Crystal; Space group; System; Method; Remark; Result; measured
AgNi2V; P4/mmm, No. 123; -; RPA@r2SCAN; -; formation energy 0.02 eV per atom; -
GePTa2; Pc, No. 7; -; r2SCAN+SOC; doubtful: the cell and its end members may not have kept one structure; energy relative to the composition-weighted average of TaGe and TaP in their I41md forms 17.73 meV per atom; -
CsNaS; P-6m2, No. 187; -; WC; -; hole eff. mass (directional harmonic avg.) 0.771 m_e; -
Ru3Si2; P-3m1; -; PET-OMAD-S (machine-learned potential); -; "arithmetic mean of the Voigt and Reuss shear moduli 68.30 GPa; Young's modulus E in the Hill approximation 185.5 GPa; second-order elastic constant C11 337.0 GPa; second-order elastic constant C12 186.1 GPa; second-order elastic constant C13 153.2 GPa; second-order elastic constant C33 311.4 GPa"; -
Au2N2C2SO; Pm; -; PET-OMat-S+D3(BJ) (machine-learned potential); -; lowest zone-center optical phonon frequency (negative if imaginary) 63.79 cm-1; -
IrPd; P-6m2, No. 187; -; PBEsol+SOC; -; near-Fermi-level density of states (DOS, window half-width ≈ 0.2 eV) 1.591 states/eV per atom; -
SnTi2Zn; I-4m2, No. 119; -; r²SCAN; without LO-TO splitting; highest Γ-point phonon frequency 278 cm-1; -
I3SnTl; R-3, No. 148; -; HSE06; -; calculated energy band gap 2.49 eV; -
LuNbO4; Cmc21, No. 36; -; r2SCAN+D3(BJ)-ATM; doubtful: it includes the strain energy of another functional's geometry; formation energy -3.32 eV per atom; -
AuTi2V; P4/mmm, No. 123; -; r²SCAN; -; "average Fermi velocity 3.334 10⁵ m/s; directionally averaged bare plasma frequency 4.893 eV; basal-plane Drude plasma energy ħω_p 5.296 eV; intraband plasma frequency ω_p (E ∥ c) 3.966 eV; bulk resistivity × MFP, directional mean 8.390 10⁻¹⁶ Ω m²; basal-plane ρλ 7.334 10⁻¹⁶ Ω m²"; -
CaF6W; P312, No. 149; -; PET-MAD-S 1.6 (machine-learned potential); -; "second-order elastic constant C44 30.04 GPa; polycrystalline Poisson's ratio ν (Hill average) 0.330; longitudinal acoustic velocity (polycrystalline average) 3.311 km/s; speed of sound (shear waves, polycrystal) 1.670 km/s; Debye temperature from elastic constants 224.5 K"; -
BeMgTe4Zn2; P3m1, No. 156; -; SevenNet-0 (machine-learned potential); -; formation energy -0.54 eV per atom; -
Hg5Se4Te; R3m; +1.2% uniaxial strain along [0001]; r2SCAN+D3(BJ)-ATM; -; calculated energy band gap 0.00 eV; -
ordered GaP0.5As0.5; P3m1, No. 156; (0001) plane strained biaxially by -0.5%; WC; -; "strain-induced change in total energy 0.645 meV per atom; average of the two in-plane principal stresses (tension taken as positive) -0.921 GPa"; -
BaSnF6; Cmme; -; r²SCAN; -; formation energy -3.30 eV per atom; -
As3CuPb2; Cc, No. 9; (010) plane strained biaxially by +3%, remaining dimensions unchanged; r²SCAN; -; lowest zone-center optical phonon frequency (negative if imaginary) 39.15 cm-1; -
ordered Hg0.5Zn0.5Se0.5S0.5; Cc, No. 9; -; r²SCAN; -; average volume per atom 24.1 Å³ per atom; -
scheelite O4ScV; -; (001) plane strained biaxially by +0.75%; r²SCAN; without LO-TO splitting; highest Γ-point phonon frequency 831 cm-1; unstrained O4ScV (I41/a): highest zone-centre phonon 826.1 cm⁻¹ (powder, Raman)
Sn2Ge5Si; P3m1; +3% uniaxial strain along [0001]; HISS; -; calculated energy band gap 0.00 eV; -
LaAgIn3; I4mm; -; PBEsol; -; average volume per atom 24.8 Å³ per atom; -
AgCuS; P63/mmc; on the lattice of NaCuS; PBEsol; -; near-Fermi-level density of states (DOS, window half-width ≈ 0.2 eV) 0.085 states/eV per atom; -
GeNb3C3Sn; R3m; -; r²SCAN; -; average volume per atom 16.4 Å³ per atom; -
Al4Ga2N5P; P3m1, No. 156; -; PET-OMat-S (machine-learned potential); -; lowest zone-center optical phonon frequency (negative if imaginary) 73.04 cm-1; -
ordered Ga0.75Al0.25P0.75Sb0.25; Amm2, No. 38; -; GFN1-xTB (tight binding); -; lowest zone-center optical phonon frequency (negative if imaginary) 34.00 cm-1; -